DFT results

We ran r2SCAN+rVV10 on rhombohedral Bi [R-3m] and found that its mean linear thermal expansion coefficient at 300 K within the full quasi-harmonic approximation (r2SCAN) is 14.3 ppm/K, its absolute ratio of negative- to positive-Grüneisen mode contributions to thermal expansion at 300 K, calculated with r²SCAN is 5 % and its isentropic pressure derivative of temperature (∂T/∂p)_S at 300 K (vdW-corrected r2SCAN) is 9.64 K/GPa. Measurements on it find a linear thermal expansion coefficient of 13 10⁻⁶/K (273 to 373 K).

When Ge$_{3}$AsP$_{2}$ [C2/m] is calculated with r2SCAN+rVV10, the mean linear thermal expansion coefficient at 300 K within the full quasi-harmonic approximation (r2SCAN) is 6.6 ppm/K, the absolute ratio of negative- to positive-Grüneisen mode contributions to thermal expansion at 300 K, calculated with r²SCAN is 5 %, the r2SCAN linear thermal expansion coefficient (LTEC) along the direction of maximum expansion at 300 K is 8.6 ppm/K, the minimum principal CTE α$_{min}$ at 300 K (r2SCAN) is 4.8 ppm/K and the thermal expansion coefficient along the axis of lowest expansion at 300 K from dispersion-corrected r2SCAN is 4.8 ppm/K.

When chalcopyrite ZnSiP2 [I-42d] is calculated with r²SCAN, the mean linear thermal expansion coefficient at 300 K within the full quasi-harmonic approximation (r2SCAN) is 5.4 ppm/K and the absolute ratio of negative- to positive-Grüneisen mode contributions to thermal expansion at 300 K, calculated with r²SCAN is 3 %. Experimentally, it has a linear thermal expansion coefficient of 4.4 10⁻⁶/K (chalcopyrite, polycrystal, 298 K).

When Hf$_{2}$AlN MAX phase is calculated with r2SCAN+rVV10, the mean linear thermal expansion coefficient at 300 K within the full quasi-harmonic approximation (r2SCAN) is 7.0 ppm/K, the absolute ratio of negative- to positive-Grüneisen mode contributions to thermal expansion at 300 K, calculated with r²SCAN is 0.00 %, the r2SCAN linear thermal expansion coefficient (LTEC) along the direction of maximum expansion at 300 K is 7.1 ppm/K, the minimum principal CTE α$_{min}$ at 300 K (r2SCAN) is 6.6 ppm/K and the thermal expansion coefficient along the axis of lowest expansion at 300 K from dispersion-corrected r2SCAN is 6.6 ppm/K.

We ran r²SCAN on Mn$_{3}$Fe$_{2}$Si$_{3}$ [P6$_{3}$/mcm] and found that its mean linear thermal expansion coefficient at 300 K within the full quasi-harmonic approximation (r2SCAN) is 11.3 ppm/K and its absolute ratio of negative- to positive-Grüneisen mode contributions to thermal expansion at 300 K, calculated with r²SCAN is 0.00 %.

When Mg3IrO6 [R-3] is calculated with r²SCAN, the mean linear thermal expansion coefficient at 300 K within the full quasi-harmonic approximation (r2SCAN) is 9.6 ppm/K and the absolute ratio of negative- to positive-Grüneisen mode contributions to thermal expansion at 300 K, calculated with r²SCAN is 0.00 %.

When Zn$_{3}$BeS$_{4}$ [R3m] is calculated with r2SCAN+rVV10, the mean linear thermal expansion coefficient at 300 K within the full quasi-harmonic approximation (r2SCAN) is 7.1 ppm/K, the absolute ratio of negative- to positive-Grüneisen mode contributions to thermal expansion at 300 K, calculated with r²SCAN is 11 % and the isentropic pressure derivative of temperature (∂T/∂p)_S at 300 K (vdW-corrected r2SCAN) is 3.14 K/GPa.

When Pd$_{3}$Cu$_{13}$ [P4/mmm] is calculated with r²SCAN, the mean linear thermal expansion coefficient at 300 K within the full quasi-harmonic approximation (r2SCAN) is 15.6 ppm/K and the absolute ratio of negative- to positive-Grüneisen mode contributions to thermal expansion at 300 K, calculated with r²SCAN is 0.00 %.

When ordered GaAs$_{0.25}$P$_{0.75}$ [P-43m] is calculated with r²SCAN, the mean linear thermal expansion coefficient at 300 K within the full quasi-harmonic approximation (r2SCAN) is 5.7 ppm/K and the absolute ratio of negative- to positive-Grüneisen mode contributions to thermal expansion at 300 K, calculated with r²SCAN is 5 %.

We ran r2SCAN+rVV10 on Tb4Bi3 [I-43d] and found that its mean linear thermal expansion coefficient at 300 K within the full quasi-harmonic approximation (r2SCAN) is 13.3 ppm/K, its fraction of the positive contribution to thermal expansion canceled by modes with negative Grüneisen parameters at 300 K (dispersion-corrected r2SCAN) is 0.00 % and its thermal pressure coefficient αK_T in the Dulong–Petit limit (r2SCAN with dispersion) is 2.33 MPa/K.

We ran r²SCAN on Ca$_{2}$Ge$_{3}$O$_{8}$ [C2/m] and found that its mean linear thermal expansion coefficient at 300 K within the full quasi-harmonic approximation (r2SCAN) is 8.2 ppm/K and its absolute ratio of negative- to positive-Grüneisen mode contributions to thermal expansion at 300 K, calculated with r²SCAN is 0.00 %.

When Hf3SnO8 [P1] is calculated with r²SCAN, the mean linear thermal expansion coefficient at 300 K within the full quasi-harmonic approximation (r2SCAN) is 5.6 ppm/K, the absolute ratio of negative- to positive-Grüneisen mode contributions to thermal expansion at 300 K, calculated with r²SCAN is 0.00 %, the minimum principal CTE α$_{min}$ at 300 K (r2SCAN) is -2.1 ppm/K, the r2SCAN linear thermal expansion coefficient (LTEC) along the direction of maximum expansion at 300 K is 16.7 ppm/K and the thermal expansion coefficient along the axis of lowest expansion at 300 K calculated with r2SCAN is -2.1 ppm/K. In experiments on Hf3SnO8 (alloy, Pbcn), the linear thermal expansion coefficient is 4 10⁻⁶/K (303 to 1073 K, approximate mean over 30 to 800 degC).

When Sr6ZrO8 [Fm-3m] is calculated with r²SCAN, the mean linear thermal expansion coefficient at 300 K within the full quasi-harmonic approximation (r2SCAN) is 11.4 ppm/K and the absolute ratio of negative- to positive-Grüneisen mode contributions to thermal expansion at 300 K, calculated with r²SCAN is 2 %.

When FeCo7 [Im-3m] is calculated with r²SCAN, the mean linear thermal expansion coefficient at 300 K within the full quasi-harmonic approximation (r2SCAN) is 8.1 ppm/K and the absolute ratio of negative- to positive-Grüneisen mode contributions to thermal expansion at 300 K, calculated with r²SCAN is 0.00 %.

When Ti$_{4}$MoC$_{5}$ [P6$_{3}$/mmc] is calculated with r²SCAN, the mean linear thermal expansion coefficient at 300 K within the full quasi-harmonic approximation (r2SCAN) is 5.7 ppm/K and the absolute ratio of negative- to positive-Grüneisen mode contributions to thermal expansion at 300 K, calculated with r²SCAN is 0.00 %.

When B3 MgTe is calculated with r2SCAN+rVV10, the mean linear thermal expansion coefficient at 300 K within the full quasi-harmonic approximation (r2SCAN) is 5.4 ppm/K and the absolute ratio of negative- to positive-Grüneisen mode contributions to thermal expansion at 300 K, calculated with r²SCAN is 43 %.